Computed values

Compound  Space group  Case  Functional  Remark  Result  experimental value
(001) Au1 Ni1 surface  P4/nmm, #129  film 13.9 angstroms in thickness  r2SCAN  -  density of states within about 0.2 eV of the Fermi level 0.726 states/eV per atom; spin polarisation near the Fermi level -57.25 %; largest spin moment on one atom 0.779 μB  -
(110) O7 Sr2 Ta2 surface  C2/m, #12  film 5.6 angstroms in thickness  HSE12s+SOC  -  electron affinity 2.2 eV  -
As1 Ga4 In3 P6  Cm, #8  neutral missing In atom (VIn) (site 2 of 3), supercell size: 28 atoms  HSE06  -  calculated widest gap near the Fermi level 1.400 eV; calculated gap between filled and empty levels 0.000 eV  -
zinc blende GaN  F-43m, #216  Rh at the Ga position (RhGa), on 1 of 16 sublattice sites  r2SCAN  -  net spin moment of the cell 2 μB; largest spin moment on one atom 1.094 μB  -
(110) Ag2 F6 Ga1 Pd1 surface  P-1, #2  film 9.7 angstroms in thickness  LDA  doubtful: it includes the strain energy of another functional's geometry  surface energy 0.8 J/m²  -
(10-10) Ca1 Sn2 Te3 surface  P-3m1, #164  film 3.9 angstroms in thickness  WC  -  electron affinity 4.2 eV  -
VTi3C3N  R3m  (11-20) surface, 6.0 Å film  r2SCAN  -  density of states within about 0.2 eV of the Fermi level 0.476 states/eV per atom  -
SrRh2Ga2  P4/nmm  (100) surface, 4.3 Å film  HSE06  -  work function 3.1 eV  -
Pd5Zn  P-62m  (10-10) surface, 12.3 Å film  HSE06  -  calculated band gap 0.0 eV  -
Bi2 O1 Sr4  P21/m, #11  neutral missing Sr atom (VSr) (site 3 of 3), 28-atom cell, chemical potentials of the pure elements  PBEsol  -  defect formation energy 3.0 eV  -
Ba1 F4 Mn1  Cmc21, #36  -  r2SCAN+rVV10  not the ground state  largest spin moment on one atom 4.395 μB  ordered moment = 4.8 μB (for Mn, neutron diffraction)
(100) In3 La5 surface  I4/mcm, #140  film 12.7 angstroms in thickness  HISS  -  calculated band gap 0.0 eV  -
Fe2Pd3Ni3  Pmmm  -  PBEsol  -  density of states within about 0.4 eV of the Fermi level 0.919 states/eV per atom; spin polarisation near the Fermi level -60.35 %; largest spin moment on one atom 3.120 μB  -
Pr2BiO2  I4/mmm  -  BEEF-vdW  -  density of states within about 0.2 eV of the Fermi level 1.984 states/eV per atom; spin polarisation near the Fermi level 91.65 %; largest spin moment on one atom 1.911 μB  -
Cu3 Ga1 Ge4 La2  P-4m2, #115  In at the Ge position (InGe) (site 1 of 3), on 1 of 16 sublattice sites  PBEsol  -  density of states within about 0.4 eV of the Fermi level 0.274 states/eV per atom  -
(110) Au1 Pt4 surface  I4/m, #87  film 13.3 angstroms in thickness  HISS  -  work function 5.3 eV  -